BEEF-vdW predicts that the molybdenum gallium carbide Mo2Ga2C [No. 194] has a calculated band-gap energy of 0.00 eV. As measured, it has a band gap of 0 eV (metallic, no gap).
GGA-PBEsol predicts that the potassium sodium thallium iodide KNaTl2I4 [No. 10] (-1.5% uniaxial strain along [100]) (remark: without LO-TO splitting) has a maximum zone-center phonon frequency (no LO-TO splitting) of 127 cm^-1.
GGA-PBEsol predicts that SnSiGe2 [P3m1] (+4.5% uniaxial strain along [1-100]) (remark: doubtful: differences from other cells or methods may come from unequal k-meshes, smearings or other settings; without LO-TO splitting) has a maximum zone-center phonon frequency (no LO-TO splitting) of 368 cm^-1.
HSE06 gives the molybdenum rhodium phosphide MoRhP [No. 189] a near-Fermi-level density of states (DOS, window half-width ≈ 0.2 eV) of 0.209 states/eV per atom.
r²SCAN+SOC predicts that zinc telluride [No. 156] has a calculated min. direct gap of 1.520 eV. Experiment gives ZnTe (F-43m) a band gap of 2.26 eV.
DD-RSH-CAM predicts that Rb2ZrCl2Br4 [C2/m] (+2% uniaxial strain along [010]) has a calculated min. direct gap of 5.759 eV.
GGA-PBEsol predicts that the vanadium chromium oxide VCrO2 [No. 166] (remark: not the ground state; without LO-TO splitting) has a maximum zone-center phonon frequency (no LO-TO splitting) of 638 cm^-1.
r²SCAN predicts that AlBP2 [P3m1] has a mean atomic volume of 16.0 Å³/atom.
HSE06 predicts that intermetallic Au3AgCu2 [No. 123] has a mean atomic volume of 15.7 Å³/atom.
HISS gives CdZn4S5 [R3m] (on the lattice of CdZn4Se5) a calculated band-gap energy of 2.80 eV. Experiment gives CdZn4S5 (alloy, F-43m) a band gap of 3.25 eV (film, 190 nm, optical absorption).
MACE-MPA-0 (machine-learned potential) predicts that the aluminum ruthenium boride AlRu2B2 [No. 127] (remark: doubtful: it relaxed to a cell whose proportions differ from the given one's by over 8%) has an isotropic shear modulus μ (Hill approximation) of 113.3 GPa, a Young's modulus E in the Hill approximation of 306.6 GPa, an elastic tensor component C11 of 460.6 GPa, an elastic tensor component C12 of 279.6 GPa, an elastic tensor component C13 of 276.1 GPa and an elastic tensor component C33 of 557.2 GPa.
HISS predicts that intermetallic CuRhAl2 [No. 123] has a near-Fermi-level density of states (DOS, window half-width ≈ 0.4 eV) of 0.272 states/eV per atom and a maximum phonon frequency at Γ (simulation cell) of 332.8 cm^-1.
optB88-vdW predicts that In2Al4As3PSb2 [No. 5] has an average electron effective mass of 0.07 m_e.
PBEsol+D3(BJ) predicts that ordered Ba0.25Ca0.75O [No. 65] has a ΔHf of -3.19 eV per atom.
PET-OMat-S (machine-learned potential) gives the yttrium silver selenide YAgSe2 [No. 19] (remark: without LO-TO splitting) a maximum zone-center phonon frequency (no LO-TO splitting) of 215 cm^-1.
GGA-PBEsol predicts that intermetallic MoRu2Cu [No. 139] has a ΔHf of 0.15 eV per atom.
GGA-PBEsol gives Zr4SnC2Sb [P-6m2] (remark: without LO-TO splitting) a maximum zone-center phonon frequency (no LO-TO splitting) of 562 cm^-1.
GGA-PBEsol gives intermetallic FeCd2Ag [No. 123] (+1% biaxial strain in the (001) plane) a lattice parameter along the a axis of 2.896 angstrom, a unit cell dimension c of 7.966 angstrom, a density ρ of 9.657 g cm⁻³, a mean nearest-neighbour (NN) spacing of 2.804 angstrom, a smallest first-neighbour distance of silver of 2.896 angstrom and a distance from Ag to its farthest first-shell neighbor of 2.942 angstrom.
GGA-PBEsol predicts that intermetallic Y3Ru2In [No. 123] has an electrical resistivity at 300 K of 12.0 uOhm cm.
HSE06 gives Ga5Al2P3Sb4 [R3m] (at 3 GPa) a mean atomic volume of 24.1 Å³/atom.
GGA-PBEsol predicts that MgZnPbSnS4 [No. 10] has a ΔHf of -0.71 eV per atom.
PET-OMat-S (machine-learned potential) predicts that intermetallic Sc6Co2NiPt3 [No. 107] has a ΔHf of -0.81 eV per atom.
PET-OMat-S (machine-learned potential) gives the rubidium potassium magnesium antimonide RbKMg2Sb2 [No. 99] an incompressibility of 20 GPa.
GGA-PBEsol predicts that intermetallic HfPt3 [No. 221] (on the lattice of VPt3) has a near-Fermi-level density of states (DOS, window half-width ≈ 0.2 eV) of 0.072 states/eV per atom.